Simulation summary

RuO2 (P42/mnm, tetragonal), uniaxial [001] strain of +0.5% by r2SCAN meta-GGA -> mean atomic volume 10.4 A^3/atom; vs lab value: unstrained RuO2 (P42/mnm): volume 10.45 Å³/atom (diffraction)
zincblende InSb (F-43m, cubic) by DFT (PBE) -> mean atomic volume 36.3 A^3/atom; vs lab value: volume 33.85 Å³/atom (diffraction)
AlB2-type NbB2 (P6/mmm, hexagonal) by DFT (PBEsol) -> mean atomic volume 9.1 A^3/atom
Pt (Fm-3m) by DFT-LDA -> mean atomic volume 14.8 A^3/atom; vs lab value: volume 15.08 Å³/atom (diffraction)
Cu3AgBr4 (Pm-3m, cubic) by GFN1-xTB (tight binding) -> mean atomic volume 21.4 A^3/atom
rock-salt TaC (Fm-3m) by DFT (PBE) -> mean atomic volume 11.2 A^3/atom; vs lab value: volume 11.04 Å³/atom (diffraction)
zincblende MgSe by DFT (PBEsol) -> mean atomic volume 26.1 A^3/atom
SiC (P-6m2, hexagonal) by r2SCAN meta-GGA -> mean atomic volume 11.0 A^3/atom; vs lab value: SiC (R3m): volume 10.33 Å³/atom (diffraction)
antifluorite K2Te by PET-OMAD-S (machine-learned potential) -> mean atomic volume 44.2 A^3/atom; vs lab value: volume 45.15 Å³/atom (diffraction)
anatase-type ZrO2 by vdW-DF-cx -> mean atomic volume 14.3 A^3/atom; vs lab value: ZrO2 (P21/c): volume 11.72 Å³/atom (diffraction)
cubic perovskite KTaO3, (001) plane strained biaxially by -2% by DFT (PBEsol) -> mean atomic volume 12.3 A^3/atom; vs lab value: unstrained KTaO3 (Pm-3m): volume 12.69 Å³/atom (298 K, diffraction)
InAlP2 (P-4m2, tetragonal) by PET-OMAD-S (machine-learned potential) -> mean atomic volume 22.8 A^3/atom